{"formula": "Tl3TaSe4", "sg": "I-43m, No. 217", "xc": "r2SCAN+rVV10", "volumetric mass density [g/cm^3]": 7.55, "E_coh [eV/atom]": 3.95}
{"formula": "ScGe", "sg": "Cmcm", "xc": "anisotropic Eliashberg theory in r2SCAN", "Tc (anisotropic Eliashberg, r2SCAN, any SOC correction included) [K]": 0.0}
{"formula": "Y2Si2O7", "sg": "P21/m", "case": "temperature: 300", "xc": "HSE06", "BTE-predicted c-direction phonon thermal conductivity κph at 300 K in HSE06 [W/(m·K)]": 6.64, "lab value": "Y2Si2O7 (C2/m): thermal conductivity = 6.5 W/(m K) (polycrystal, 295 K, TDTR on single grains)"}
{"formula": "SrCuZn2", "sg": "Cmcm, No. 63", "xc": "r2SCAN", "modulus of rigidity [GPa]": 25, "Young's modulus (Y) [GPa]": 64}
{"formula": "KInBr2", "sg": "Cmcm, No. 63", "xc": "HSE06+D3", "calculated minimum direct energy gap [eV]": 2.07, "calculated SOC-corrected band gap [eV]": 1.91, "volumetric mass density [g/cm^3]": 3.99, "energy relative to competing phases [meV/atom]": 31}
{"formula": "MgMnTeO6", "sg": "P42nm", "case": "temperature: 300", "xc": "HSE06", "4ph share of the total scattering rate of heat-carrying phonons at 300 K (HSE06 phonon BTE) [%]": 2.5, "phonon mean-free-path at a normalised accumulated thermal conductivity of 0.5 at 300 K (Peierls–Boltzmann equation, HSE06) [nm]": 100.3}
{"formula": "antiperovskite Sc3InB", "sg": "Pm-3m, No. 221", "case": "spin-orbit: if heavy", "xc": "r2SCAN", "r2SCAN logarithmically averaged phonon energy ħω_log, with the spin-orbit coupling correction if any [meV]": 21.7, "intrinsic London penetration depth from r²SCAN, with any correction for spin-orbit coupling [nm]": 89, "r2SCAN superconducting coherence length in the clean limit, including any spin-orbit correction [nm]": 61, "superconducting gap variation across the Fermi surface (r2SCAN, SOC-corrected where applicable) [%]": 48, "product λ⟨ω²⟩ of EPC constant and mean square phonon frequency in r2SCAN, with any SOC correction [meV²]": 603}
{"formula": "KInSb4", "sg": "C2, No. 5", "xc": "r2SCAN+rVV10", "magnetic moment per atom [Bohr magnetons per atom]": 0.00}